crystal & space group & measured & functional & result \\
\hline
LiBaVO$_{4}$ & P6$_{3}$, hexagonal & - & hybrid DFT (HSE06) & calculated minimum direct energy gap 5.61 eV \\
Ge2SeS & Pmc21 & Ge2SeS (alloy, Pnma): smallest direct gap = 1.38 eV (polarised absorption and photoreflectance) & HSEsol & calculated minimum direct energy gap 1.53 eV; D$_{calc}$ 4.99 g/cc \\
CeTcSi$_{2}$ & P2$_{1}$/m, monoclinic & - & DFT-PBE & net magnetization 0.12 μB per atom \\
La$_{2}$CuInS$_{5}$ & Cmc2$_{1}$, orthorhombic & - & DFT-PBE & D$_{calc}$ 5.25 g/cc; energy relative to competing phases 37 meV per atom; atomization energy per atom 4.70 eV atom⁻¹ \\
Ba2HfSnO6 & R-3m & - & DFT (r2SCAN) & calculated band gap 3.62 eV \\
K$_{3}$AcBr$_{6}$ & R3, rhombohedral & - & r²SCAN0 & calculated minimum direct energy gap 6.86 eV; D$_{calc}$ 3.31 g/cc; energy relative to competing phases 43 meV per atom \\
Cs$_{2}$AuSbBr$_{6}$ & Fm-3m, cubic & - & hybrid DFT (HSE06) & calculated minimum direct energy gap 1.81 eV \\
Ti$_{2}$Mo$_{2}$AlC$_{3}$ & P6$_{3}$/mmc, hexagonal & - & DFT-PBE & average volume per atom 11.7 A^3/atom \\
BiSb$_{2}$Br$_{2}$ & C2/m, monoclinic & - & r²SCAN+rVV10 & formation enthalpy -0.40 eV atom⁻¹ \\
Li$_{5}$CuO$_{3}$ & C2/m, monoclinic & - & DFT (r2SCAN) & net magnetization 0.00 μB per atom \\
MnFe$_{3}$B & Cmcm, orthorhombic & - & DFT (r2SCAN) & D$_{calc}$ 7.31 g/cc; atomization energy per atom 4.78 eV atom⁻¹; Fermi-level density of states 0.414 per eV per atom \\
BaLaMgTaO6 & F-43m & - & DFT (r2SCAN) & formation enthalpy -3.33 eV atom⁻¹ \\
stolzite (PbWO$_{4}$) & - & band gap = 4.7 eV (thermoluminescence and photocurrent) & hybrid DFT (HSE06) & calculated minimum direct energy gap 4.44 eV \\
ordered PbTe$_{0.8}$Se$_{0.2}$ & I4/mmm, tetragonal & - & r²SCAN+rVV10 & formation enthalpy -0.51 eV atom⁻¹ \\
LiTaF$_{6}$ & Fm-3m, cubic & - & DFT-PBE & average volume per atom 15.8 A^3/atom \\
NiVO$_{4}$ & Cmcm, orthorhombic & - & r²SCAN+U & lowest energy among non-FM spin configurations, referenced to FM 12 meV per magnetic atom \\
ScZrTaB$_{6}$ & Amm2, orthorhombic & - & DFT (r2SCAN) & incompressibility 252 GPa \\
AlB2-type TiB2 & P6/mmm & shear modulus = 263 GPa, Young's modulus = 570 GPa (ceramic, commercial tile, manufacturer's static value) & DFT-PBE & shear modulus 256 GPa; elastic modulus 574 GPa \\
Sb$_{4}$TeSe$_{2}$ & R-3m, rhombohedral & - & r²SCAN+D4 & formation enthalpy -0.13 eV atom⁻¹ \\
Sc$_{4}$Ni$_{5}$Sn$_{4}$ & P-43m, cubic & - & DFT-PBE & average volume per atom 18.3 A^3/atom \\
CoICl & Cc & - & r²SCAN+U+rVV10 & D$_{calc}$ 4.00 g/cc \\
K$_{2}$AgCuF$_{6}$ & C2/m, monoclinic & - & DFT (r2SCAN) & net magnetization 0.00 μB per atom \\
CsInTe$_{2}$ & I-42d, tetragonal & - & DFT (r2SCAN) & D$_{calc}$ 4.71 g/cc; energy relative to competing phases 53 meV per atom; atomization energy per atom 2.79 eV atom⁻¹ \\
Cs2HfBr4F2 & I4/mmm & - & hybrid DFT (HSE06) & calculated minimum direct energy gap 4.55 eV \\
Mg$_{2}$HgZnPo$_{4}$ & Pmn2$_{1}$, orthorhombic & - & r²SCAN+rVV10 & shear modulus 11 GPa; elastic modulus 31 GPa \\
Al$_{3}$RhO$_{6}$ & R32, rhombohedral & - & r²SCAN+rVV10 & net magnetization 0.00 μB per atom \\
SrFeBO$_{4}$ & P6$_{3}$, hexagonal & - & r²SCAN+U & maximum local magnetic moment 3.72 Bohr magnetons; magnetization 0.00 T; lowest energy among non-FM spin configurations, referenced to FM -12 meV per magnetic atom \\
RbAg$_{2}$VS$_{4}$ & Ama2, orthorhombic & - & r²SCAN+rVV10 & D$_{calc}$ 3.93 g/cc; energy relative to competing phases 10 meV per atom; atomization energy per atom 3.84 eV atom⁻¹ \\
FeSi & I-4m2 & FeSi (P213): formation enthalpy = -19 kcal/mol (298 K) & DFT (r2SCAN) & formation enthalpy 0.20 eV atom⁻¹ \\
CeOsB$_{4}$ & Cmmm, orthorhombic & - & DFT (r2SCAN) & incompressibility 245 GPa \\
BiCdO$_{2}$F & P-1, triclinic & - & DFT (r2SCAN) & net magnetization 0.00 μB per atom \\
2H-MoTe2 & P63/mmc & smallest direct gap = 1.06 eV (roughly, as the A exciton's energy, at an unstated temperature, by spectroscopic ellipsometry, on exfoliated multilayer flakes) & hybrid DFT (HSE06) & calculated minimum direct energy gap 1.40 eV \\